Relaxed structures from a DFT study of interstitial Mg in Si3N4 (P63/m)

They can include metastable forms and reference structures, such as a clean host or a free molecule. Learned potentials proposed many of the starting structures, and made any amorphous part.

A periodic cell (MgN48Si36), relaxed in r2SCAN:
85
Lattice="3.8028 -6.5866 5.8122 -7.6055 0 5.8122 -3.8028 -6.5866 -5.8122" pbc="T T T"
N -2.788 -8.751 -2.182
N -6.186 -6.386 -2.181
N -2.434 -4.626 -2.183
N -1.036 -10.984 -0.743
Si -3.589 -9.259 -0.729
N -5.172 -8.559 -0.73
N -8.986 -6.786 -0.743
N -1.412 -6.788 -0.73
Si -6.223 -5.439 -0.729
Si -1.596 -5.067 -0.729
N -4.823 -4.42 -0.73
N -1.382 -1.998 -0.744
Si -0.217 -10.507 0.717
N -7.607 -8.777 0.72
N -2.783 -8.757 0.722
N -0.008 -8.789 0.72
Si -6.01 -8.111 0.721
Si -8.987 -7.735 0.716
Si -1.383 -7.739 0.721
N -6.194 -6.389 0.722
N -2.434 -4.619 0.722
Si -4.017 -3.918 0.721
N -3.797 -2.202 0.72
Si -2.205 -1.526 0.716
Si -2.414 -12.034 2.17
Si -5.356 -11.619 2.172
N -3.772 -10.966 2.171
N -1.013 -11.014 2.17
Si -3.583 -9.248 2.178
N -5.171 -8.552 2.175
N -9.027 -6.793 2.17
N -1.419 -6.791 2.174
Si -6.217 -5.449 2.177
Si 1.328 -5.419 2.171
Si -9.213 -5.07 2.169
Si -1.609 -5.068 2.178
N -7.609 -4.426 2.171
N -4.818 -4.426 2.175
N -0.027 -4.372 2.172
Si -7.383 -2.727 2.171
Si 0.217 -2.661 2.17
N -1.368 -1.962 2.17
N -6.187 -11.1 3.621
Si -7.827 -10.451 3.634
Si -0.219 -10.516 3.626
N -7.602 -8.752 3.634
N -0.03 -8.798 3.633
N -2.789 -8.75 3.635
Si -5.998 -8.108 3.635
Si 1.553 -8.144 3.633
Si -8.994 -7.728 3.628
Si -1.388 -7.73 3.635
N -6.184 -6.385 3.634
N 1.294 -6.398 3.62
N -2.436 -4.628 3.635
Si -4.021 -3.929 3.635
N -6.519 -2.265 3.62
N -3.777 -2.218 3.633
Si -2.194 -1.523 3.627
Si -5.133 -1.171 3.634
Si -5.386 -11.641 5.075
N -3.795 -10.975 5.085
Si -3.585 -9.257 5.088
N -5.167 -8.544 5.098
N -1.426 -6.791 5.098
Si -6.223 -5.442 5.088
Si 1.366 -5.435 5.074
Si -1.598 -5.065 5.088
N -7.604 -4.4 5.085
N -4.814 -4.432 5.098
N -0.006 -4.388 5.085
Si -7.386 -2.688 5.075
N -6.241 -11.219 6.519
N -2.767 -8.779 6.548
Si -6.022 -8.123 6.543
Si -1.366 -7.742 6.543
N -6.224 -6.391 6.548
N 1.426 -6.386 6.519
N -2.421 -4.594 6.549
Si -4.022 -3.903 6.543
N -6.594 -2.159 6.519
N -5.219 -8.661 7.996
N -1.294 -6.778 7.997
N -4.889 -4.329 7.997
Mg -3.804 -6.588 8.716
